DFT results

According to r²SCAN, potassium tantalum bromide (K₂TaBr₆) (Fm3̄m) (biaxial ε∥ = +0.75%, (001) plane) has a density of 4.241 g/cc, an average nearest-neighbor distance ⟨dNN⟩ of 2.814 Å, a shortest Ta–neighbor distance in the first coordination shell of 2.556 Å, a longest Ta bond length in the first coordination shell of 2.564 Å and a (001) out-of-plane strain of -0.834 %.
At the GGA-PBEsol level, scandium titanium nitride (Sc₂TiN₃) (Cmmm) (remark: doubtful) shows a total-energy difference E − E(ordered I4/mmm) of 4.657 meV/atom.
According to GGA-PBEsol, α-Ga2O3 (R-3c) has a lowest ω_opt(Γ) (< 0 if imaginary) of 150.9 cm⁻¹, an average ε∞ of 4.372, a directionally averaged long-wavelength refractive index of 2.091 and an extraordinary minus ordinary refractive index of -0.030. In the lab, it shows an electronic permittivity of 3.69 (α, corundum). In the lab, Ga2O3 (R-3c) shows a refractive index of 2.01 (film, 269 nm, at 633 nm, spectroscopic ellipsometry).
According to GGA-PBEsol, Sc2Co3Fe (P63/mmc) has a cell volume per atom of 13.2 Å³/atom.
According to GGA-PBEsol, iron indium tin oxide (FeIn₂SnO₆) (R3̄) (ferromagnetic (0001) sheets with alternating magnetization) has a cell volume per atom of 12.3 Å³/atom.
At the rev-vdW-DF2 level, InAlS2 (I4/mcm) shows a formation energy of -0.97 eV per atom.
At the LAK level, Sn₂Sb₂Te₃S₂ (Cm) (biaxial ε∥ = -4.5%, (100) plane) shows a theoretical energy gap of 0.00 eV.
According to r²SCAN, Ti2Co3Cu2 (R3m) has a formation energy of 0.16 eV per atom.
According to GGA-PBEsol, yttrium scandium indium arsenide (YSc₂InAs) (P4/mmm) has a cell volume per atom of 26.1 Å³/atom.
At the HSE06 level, CoAu3 (I4/mmm) (remark: not the ground state) shows a magnetic moment per atom of 0.61 μB/atom.
At the r²SCAN level, Bi₃ScSe₂Te₄ (Imm2) shows a D(E) averaged from about 0.2 eV below to about 0.2 eV above EF of 0.470 states/eV per atom.
According to optB88-vdW, Ag₃PSe₄ (Pmn2₁) has a theoretical direct band gap of 0.582 eV.
At the GGA-PBEsol level, intermetallic MnFe₂Pt₂Pd₅ (P4mm) (-2.4% biaxial strain in (001), no Poisson relaxation) shows an average nearest-neighbor distance ⟨dNN⟩ of 2.603 Å, a shortest Fe–neighbor distance in the first coordination shell of 2.572 Å and a longest Fe bond length in the first coordination shell of 2.671 Å.
According to PBEsol+SOC, intermetallic TaTiMoPd (P4mm) (strained +3% in shear between [100] and [001]) has a D(E) averaged from about 0.2 eV below to about 0.2 eV above EF of 0.804 states/eV per atom and an avg. Fermi velocity vF of 3.238 10⁵ m/s.
At the PET-OMat-S (machine-learned potential) level, tungsten titanium tantalum oxide (WTiTa₂O₈) (Cm) (remark: without LO-TO splitting) shows a maximum zone-center phonon frequency (no LO-TO splitting) of 859 cm⁻¹.
According to WC, Pd12AuSn3 (P4/mmm) has a D(E) averaged from about 0.4 eV below to about 0.4 eV above EF of 0.752 states/eV per atom.
According to HSE06, Zn2HgS2Te (I-4m2) (remark: doubtful: it includes the strain energy of another functional's geometry) has a formation energy of -0.54 eV per atom.
At the GGA-PBEsol level, intermetallic CoFe₆Ni₇ (P4/mmm) (pressurized to 1.5 GPa) shows a cell volume per atom of 10.6 Å³/atom.
At the PET-OMat-S (machine-learned potential) level, K2ScH5 (P4/mmm) shows a modulus of rigidity (Hill average) of 7.97 GPa, a Young's modulus E in the Hill approximation of 20.06 GPa, a single-crystal elastic constant C11 of 27.09 GPa, a single-crystal elastic constant C12 of 2.30 GPa, a single-crystal elastic constant C13 of 4.19 GPa and a single-crystal elastic constant C33 of 57.73 GPa.
At the BEEF-vdW level, yttrium nickel carbide (YNi₂C₂) (Fddd) shows a theoretical energy gap of 0.00 eV.
According to revM06, silicon(IV) bromide (I4̄3m) (pressurized to 2 GPa) has a theoretical direct band gap of 7.022 eV.
At the PET-OMat-S (machine-learned potential) level, Ga5AlAs4Sb2 (P3m1) (+2.4% biaxial strain in the (0001) plane) shows a strain energy of 11.20 meV/atom and a direction-averaged in-plane stress σip (positive for tension) of 2.743 GPa.
According to WC, MgTaCo2 (Fm-3m) (on the lattice of MgZrCo2) has a D(E) averaged from about 0.2 eV below to about 0.2 eV above EF of 0.528 states/eV per atom, an avg. Fermi velocity vF of 3.337 10⁵ m/s, a spin polarization near the Fermi level of 63.08 % and a max. atomic spin moment ms of 0.577 μB.
According to r²SCAN, intermetallic RuCuAl₄ (C2/m) (+3% [100] uniaxial strain, lateral dimensions fixed) has an average nearest-neighbor distance ⟨dNN⟩ of 2.595 Å, a shortest Cu–neighbor distance in the first coordination shell of 2.599 Å and a longest Cu bond length in the first coordination shell of 3.171 Å.